Simulation summary

FeNiB$_{2}$ (Amm2, No. 38); PBEsol; density of states within about 0.2 eV of the Fermi level 0.423 states/eV per atom; mean Fermi velocity 3.219 10⁵ m/s; spin polarisation near the Fermi level 6.73 %; largest spin moment on one atom 1.129 μB
Hf2Pd (I4/mmm), on the lattice of Hf2Au; PBEsol; density of states within about 0.2 eV of the Fermi level 0.770 states/eV per atom; mean Fermi velocity 3.859 10⁵ m/s; Drude plasma energy (mean over directions) 4.467 eV; Drude plasma energy (in the basal plane) 4.305 eV; Drude plasma energy (along c) 4.775 eV; resistivity times mean free path, ρλ (mean over directions) 11.97 10⁻¹⁶ Ω m²
BVC$_{2}$ (P3m1, No. 156); PBE; density of states within about 0.2 eV of the Fermi level 0.454 states/eV per atom
TiCu (P-6m2), at 3 GPa; r2SCAN; density of states within about 0.2 eV of the Fermi level 1.053 states/eV per atom; mean Fermi velocity 3.006 10⁵ m/s
ReSSe, 2D slab; PBE (remark: doubtful); density of states within about 0.2 eV of the Fermi level 1.089 states/eV per atom; largest spin moment on one atom 0.483 μB
HoOs$_{2}$Pb$_{2}$ (I4/mmm, No. 139), lattice parameters set to HoOs$_{2}$Sn$_{2}$ values; r²SCAN+rVV10; density of states within about 0.2 eV of the Fermi level 1.585 states/eV per atom; spin polarisation near the Fermi level -58.46 %; largest spin moment on one atom 3.557 μB
YNi$_{2}$P$_{2}$ (I4/mmm, No. 139); PBE; density of states within about 0.2 eV of the Fermi level 0.298 states/eV per atom
HfNbN$_{2}$ (P-6m2, No. 187), uniaxially strained by +2% along [11-20]; PBEsol; density of states within about 0.2 eV of the Fermi level 0.359 states/eV per atom; mean Fermi velocity 4.616 10⁵ m/s; energy relative to the unstrained cell 6.035 meV/atom; uniaxial stress, positive in tension 8.878 GPa
CoPd (R-3m, No. 166), (10-10) biaxial strain, ε = +1.5%; PBE; density of states within about 0.2 eV of the Fermi level 1.206 states/eV per atom; mean Fermi velocity 3.324 10⁵ m/s; spin polarisation near the Fermi level -75.64 %; largest spin moment on one atom 1.947 μB; energy relative to the unstrained cell 5.642 meV/atom; mean in-plane stress, positive in tension 4.330 GPa [experiment: unstrained CoPd (alloy, Fm-3m): ordered moment 2 μB (for Co, neutron diffuse scattering)]
HfTiN$_{2}$ (P4/nmm, No. 129); LDA; density of states within about 0.2 eV of the Fermi level 0.399 states/eV per atom
HfSeTe (P3m1); LDA (VWN); density of states within about 0.2 eV of the Fermi level 0.239 states/eV per atom; mean Fermi velocity 4.290 10⁵ m/s
HfWN$_{2}$ (P-6m2, No. 187); PBEsol; density of states within about 0.2 eV of the Fermi level 0.296 states/eV per atom; mean Fermi velocity 2.699 10⁵ m/s
tungsten (W), under biaxial strain of -4.5% in the (001) plane, other dimensions fixed; WC; density of states within about 0.2 eV of the Fermi level 0.473 states/eV per atom; mean Fermi velocity 8.868 10⁵ m/s
PtSb (P6$_{3}$/mmc, No. 194), lattice parameters set to PtBi values; WC; density of states within about 0.2 eV of the Fermi level 0.512 states/eV per atom; mean Fermi velocity 7.709 10⁵ m/s
Ge2SbGaTe5 (P3m1), +1.5% biaxial strain in the (0001) plane; LDA (remark: doubtful); density of states within about 0.2 eV of the Fermi level 0.269 states/eV per atom
Hf2Zr2CN3 (Imm2); r2SCAN; density of states within about 0.2 eV of the Fermi level 0.254 states/eV per atom
TaV$_{2}$CN$_{2}$ (Amm2, No. 38), under biaxial strain of -2.4% in the (001) plane, other dimensions fixed; PBE; density of states within about 0.2 eV of the Fermi level 0.570 states/eV per atom; energy relative to the unstrained cell 30.23 meV/atom; mean in-plane stress, positive in tension -21.83 GPa
Pt$_{6}$PbSb (P4/mmm, No. 123), uniaxially strained by -0.75% along [110]; RPBE (remark: doubtful); density of states within about 0.2 eV of the Fermi level 0.551 states/eV per atom
Ni$_{3}$PSn$_{2}$Cl (R3m, No. 160); vdW-DF-C09; density of states within about 0.2 eV of the Fermi level 0.506 states/eV per atom
Ni$_{4}$GeSi$_{3}$ (R3, No. 146); PBEsol; density of states within about 0.2 eV of the Fermi level 0.337 states/eV per atom
Zr$_{3}$Ag (Pm-3m, No. 221), (001) biaxial strain, ε = -1%; AM05; density of states within about 0.2 eV of the Fermi level 1.297 states/eV per atom; mean Fermi velocity 2.841 10⁵ m/s; energy relative to the unstrained cell 1.257 meV/atom; mean in-plane stress, positive in tension -1.097 GPa
HfZrN$_{2}$ (P4/nmm, No. 129), +3.6% [100]/[001] shear strain; PBEsol; density of states within about 0.2 eV of the Fermi level 0.298 states/eV per atom; energy relative to the unstrained cell 6.048 meV/atom; shear stress 4.522 GPa
ZrHf$_{2}$NbSi$_{4}$ (Pmmm, No. 47); PBEsol; density of states within about 0.2 eV of the Fermi level 0.516 states/eV per atom
CoRh (P-6m2, No. 187); r2SCAN; density of states within about 0.2 eV of the Fermi level 0.802 states/eV per atom; mean Fermi velocity 4.467 10⁵ m/s; spin polarisation near the Fermi level -51.60 %; largest spin moment on one atom 2.123 μB
TiBiRu$_{2}$O$_{6}$ (R3, No. 146); PBE; density of states within about 0.2 eV of the Fermi level 0.704 states/eV per atom
VCr$_{5}$Co$_{4}$ (P4/mmm, No. 123); PBEsol; density of states within about 0.2 eV of the Fermi level 0.929 states/eV per atom; spin polarisation near the Fermi level 53.90 %; largest spin moment on one atom 1.662 μB
BaReO$_{3}$ (Pm-3m, No. 221); PBE+SOC; density of states within about 0.2 eV of the Fermi level 0.592 states/eV per atom
Sn5Si3 (P1); LDA; density of states within about 0.2 eV of the Fermi level 0.198 states/eV per atom
Ag$_{2}$Sn$_{3}$ (P-3m1, No. 164); PBE; density of states within about 0.2 eV of the Fermi level 0.447 states/eV per atom
Nb$_{3}$V$_{3}$C$_{4}$ (P4mm, No. 99), at 2.5 gigapascals; PBEsol; density of states within about 0.2 eV of the Fermi level 0.787 states/eV per atom; spin polarisation near the Fermi level -8.36 %; largest spin moment on one atom 0.413 μB
Nb$_{5}$CN$_{4}$ (R-3m, No. 166), at 20 gigapascals; r2SCAN; density of states within about 0.2 eV of the Fermi level 0.386 states/eV per atom
HfZr$_{2}$Nb$_{2}$C$_{2}$N$_{3}$ (Imm2, No. 44), uniaxially strained by +2.4% along [100]; PBE; density of states within about 0.2 eV of the Fermi level 0.325 states/eV per atom